DFT results

| Crystal | Space group | System | Functional | Remark | Result | lab value |
|---|---|---|---|---|---|---|
| Sr3NiSb2O9 | P-3m1 | - | DFT-r2SCAN | - | maximum local spin moment 1.687 μ_B | - |
| Cs2NbO3F | I4mm | - | DFT-r2SCAN | - | cell volume per atom 18.5 Å3/atom | - |
| PtNi2Cu2Al5 | P4mm | - | DFT-HSE06 | without LO-TO splitting | highest-frequency Γ mode without LO–TO splitting 361 cm-1 | - |
| MgV2O5 | Cmcm | uniaxial [001] strain of -1.2% | DFT-PBEsol | - | cell volume per atom 12.5 Å3/atom | - |
| PbS | Pm-3m | pressure: 6 GPa | PET-MAD-S 1.6 (machine-learned potential) | - | cell volume per atom 22.0 Å3/atom | PbS (Fm-3m) at ambient pressure: volume 25.98 Å³/atom (200 K, diffraction) |
| Fe3N2 | R-3c | 120° magnetic order | DFT (LDA) | doubtful | energy referenced to the calculation started from parallel spins 0.877 meV per Fe atom | - |
| MgZnHg2SeTe3 | Aem2 | - | PET-OMat-S (machine-learned potential) | - | cell volume per atom 32.4 Å3/atom | - |
| FeCo5Ga2 | I4/mmm | uniaxial [100] strain of +2% | DFT-PBEsol | - | cell volume per atom 11.4 Å3/atom | - |
| Ir3Cd7 | Im-3m | - | DFT-PBEsol | - | electronic DOS in a window of about ±0.4 eV centered on the Fermi energy 0.503 states/eV per atom | - |
| KAgGe2H6 | Pm | - | DFT (LDA) | doubtful: it relaxed to a cell whose proportions differ from the given one's by over 8% | cell volume per atom 14.7 Å3/atom | - |
| LiSrHfNbO6 | F-43m | - | DFT-HSE06 | - | cell volume per atom 12.9 Å3/atom | - |
| BaPdNiAl5 | Imm2 | - | PET-OMat-S (machine-learned potential) | without LO-TO splitting | highest-frequency Γ mode without LO–TO splitting 409 cm-1 | - |
| AgCu4In3 | P3m1 | - | DFT-r2SCAN | - | electronic DOS in a window of about ±0.2 eV centered on the Fermi energy 0.316 states/eV per atom | - |
| Ga2AlAs3 | Cmc2_1 | uniaxial [100] strain of -0.5% | DFT-HSE06 | - | largest As–ligand distance in the first coordination shell 2.466 Å; strain averaged over the two transverse directions 0.128 % | - |
| KVS2O8 | C2/m | - | DFT-PBEsol | - | electronic DOS in a window of about ±0.4 eV centered on the Fermi energy 0.273 states/eV per atom; spin polarization around the Fermi energy 100 %; maximum local spin moment 1.850 μ_B | - |
| W2Sn3Se10 | C2/m | - | rev-vdW-DF2 | - | cell volume per atom 24.3 Å3/atom | - |
| B2O3-I | - | - | r²SCAN+rVV10 | - | cell volume per atom 8.8 Å3/atom | volume 9.05 Å³/atom (diffraction) |
| SnGaSiN3 | Cc | - | DFT-PBEsol | - | calculated E_g (direct) 2.099 eV | - |
| NbW3S3Se5 | P3m1 | (0001) plane strained biaxially by +2% | GFN1-xTB (tight binding) | doubtful: it relaxed to a cell whose proportions differ from the given one's by over 8% | cell volume per atom 18.4 Å3/atom | - |
| AgCd2GaSe4 | Cm | - | DFT-PBEsol | - | cell volume per atom 26.3 Å3/atom | - |
| Ru2As3P | Pm | +2.4% biaxial strain in the (001) plane | PET-OMAD-S (machine-learned potential) | - | energy relative to the unstrained structure 17.76 meV per atom; mean in-plane stress (negative in compression) 7.143 GPa | - |
| FeCo2Pt | P4/mmm | - | MACE-MPA-0 (machine-learned potential) | - | formation energy -0.10 eV atom⁻¹ | - |
| InGaAl3P5 | R3m | (0001) biaxial strain, ε_∥ = +3.6%, ε_⊥ = 0 | DFT-r2SCAN | - | mean nearest-neighbour distance 2.412 Å; shortest center-to-vertex distance in the P coordination polyhedron 2.375 Å; largest P–ligand distance in the first coordination shell 2.581 Å | - |
| In8N7Sb | P-4m2 | - | GFN1-xTB (tight binding) | - | bulk elastic modulus 70 GPa | - |